Calculated properties

## TiSSe (P3m1), 2D slab, 3 layers
PBE+D3(BJ) results
mean distance to the closest neighbouring atom: 2.451 Å
thickness excluding van der Waals radii: 14.55 Å
mean interlayer distance: 5.777 Å

## IrO$_2$ (P4$_2$/mnm), neutral O interstitial, 24-atom cell, Ir-rich
LDA results
remark: doubtful: it includes the strain energy of another functional's geometry
E$_f$: 4.34 eV

## (11$\bar{2}$0) InGaSbAs surface (P3m1), 4.4 Å film
PBE results
surface formation energy: 0.33 J/m^2

## HfGeZrTiO$_8$ (C2), neutral O vacancy defect (next to 1 Ti), 24-atom cell
r²SCAN results
avg. 1NN radial relaxation around the defect (+ outward, − inward): -0.141 Å
largest atomic shift in the host crystal: 0.193 Å

## LaTi$_3$Si$_4$ (Pm)
LDA results
density of states N(E) averaged over approximately E$_F$ ± 0.4 eV: 0.605 states/eV per atom

## (11$\bar{2}$0) IrPtAu$_2$ surface (P$\bar{6}$m2), 8.3 Å film
LDA results
surface formation energy: 1.85 J/m^2

## ordered Ta$_{0.5}$Nb$_{0.5}$P (Pmm2)
PBEsol results
remark: doubtful
density of states N(E) averaged over approximately E$_F$ ± 0.2 eV: 0.099 states/eV per atom

## HfZrTi$_2$O$_8$ (I$\bar{4}$m2), neutral Hf-on-Ti antisite (site 2 of 2), 36-atom cell
PBEsol results
theoretical maximum gap around the Fermi energy: 3.621 eV
theoretical energy gap between occupied and unoccupied states: 3.621 eV

## CaPd$_2$As$_2$ (I4/mmm), neutral Pd vacancy defect, 25-atom cell
PBEsol results
density of states N(E) averaged over approximately E$_F$ ± 0.4 eV: 0.424 states/eV per atom

## 4H-Ag (P6$_3$/mmc), substitutional Pt dopant (site 2 of 2), 2.78% Pt
r²SCAN results
density of states N(E) averaged over approximately E$_F$ ± 0.4 eV: 0.254 states/eV per atom

## BeBrCl (Ima2)
rev-vdW-DF2 results
volume: 24.1 A^3/atom

## (010) WNb2CN2 surface (Amm2, No. 38), 13.3 Å thick film
PET-OMat-S (machine-learned potential) results
surface formation energy: 2.78 J/m^2

## MoCrSi2 (P21), (001) surface, 9.4 Å film
PBEsol results
remark: doubtful
magnetic moment per atom: 0.21 Bohr magnetons per atom

## Al$_2$Ge$_2$O$_7$ (C2/c)
PBE results
volume: 11.9 A^3/atom
experimental value: volume 11.39 Å³/atom (diffraction)

## HfZrSe4 (I-4m2), neutral Hf vacancy, 30-atom cell, from the pure elements
TPSS results
remark: doubtful: it includes the strain energy of another functional's geometry
E$_f$: 5.94 eV

## (101) B11 TiCu surface, 11.1 Å film
PBE results
theoretical bandgap: 0.00 eV